Crystal & Space group & Functional & Bulk modulus [GPa] & lab value \\
\hline
Ta10O11 & P4/mmm & r2SCAN & 191 & - \\
CuTcO₄ & Fd3̄m & r²SCAN+U+rVV10 & 90 & - \\
orthorhombic MnP & Pnma & r2SCAN & 107 & bulk modulus = 116 GPa (MnP-type orthorhombic, high-pressure diffraction) \\
GeSiSe₃ & C2/m & r²SCAN+D4 & 24 & - \\
AgIn₃TeSe₄ & P1 & r²SCAN+rVV10 & 35 & - \\
HfNi3Cu2 & R3m & r2SCAN & 192 & - \\
Mg₆AsP₃ & Ia3̄ & r²SCAN+rVV10 & 61 & - \\
Zr₅Pb₂B₈ & P6̄m2 & r2SCAN & 116 & - \\
MoSb2O8 & P-1 & r2SCAN & 108 & - \\
PbTh₃O₈ & I4̄3m & r2SCAN & 177 & - \\
SrThCu₂Ge₂N₂ & P4mm & PBEsol & 123 & - \\
N₂S₄O₂ & P1̄ & r²SCAN+rVV10 & 12 & - \\
Mo2SeS3 & Pnma & r2SCAN & 40 & - \\
cubic HgTe & F4̄3m & r²SCAN+rVV10 & 43 & bulk modulus = 45.5 GPa \\
IrWTe₄ & Pmn2₁ & r²SCAN+rVV10 & 40 & - \\
Ti₁₅S₂₈ & P3̄ & r²SCAN+rVV10 & 50 & - \\